First-principles data

We ran DFT-r2SCAN on Zr3Ti3Al2Si (P-62m) (in the unit cell of Zr3Ti3Sn2Si) and found that its electron-phonon resistivity at 300 K is 106.1 μΩ cm.
We ran AK13 on LiNbO3-type zinc tin trioxide (+4.5% strain applied along the [1-100] axis) and found that its calculated band gap Eg is 2.05 eV. Measurements on unstrained ZnSnO3 (R3c) find a band gap of 3.4 eV.
When InAl2NAs2 (P3m1) (+3% (0001) biaxial strain) is calculated with vdW-DF3-opt2, the strain energy per atom is 17.64 meV/atom and the average in-plane stress (tensile positive) is 4.479 GPa.
We ran DFT-HSE06 on NbIr2Al (Fm-3m) (remark: without LO-TO splitting) and found that its highest-frequency Γ mode without LO–TO splitting is 275 cm⁻¹.
We ran DFT-PBEsol on Hg2ZnSeTe2 (Imm2) (-2.4% uniaxial strain along [100]) and found that its lowest optical phonon frequency at Γ (imaginary shown as negative) is 17.09 cm⁻¹.
We ran DFT-HSE06 on BeZn3Se4 (R3m) and found that its cell volume per atom is 21.6 Å^3/atom.
When In2Ga2Se3Te (Cm) is calculated with DFT (LDA), the calculated minimum direct band gap is 0.208 eV.
We ran BEEF-vdW on YTaAl4 (F-43m) and found that its formation enthalpy is -0.33 eV/atom.
When As4S3O (P1) (-1.5% (001) biaxial strain) is calculated with DFT (LDA), the strain energy per atom is 3.027 meV/atom and the average in-plane stress (tensile positive) is -1.660 GPa.
When Ga2Te5 (digallium pentatelluride) (I4/m) (+1.2% (001) biaxial strain) is calculated with DFT-HSE06, the calculated band gap Eg is 1.69 eV. In the lab, Ga2Te5 (I4/m) shows a smallest direct gap of 1.36 eV (film, optical absorption corrected for scattering).
We ran DFT-PBEsol on Cs2KMoBr4F2 (I4/mmm) (remark: doubtful: two programs disagree under PBEsol) and found that its largest atomic spin magnetic moment is 1.761 Bohr magnetons.
When TaNiGa (F-43m) (+1% (001) biaxial strain) is calculated with B1WC, the calculated minimum direct band gap is 0.669 eV, the strain energy per atom is 2.888 meV/atom and the average in-plane stress (tensile positive) is 3.397 GPa.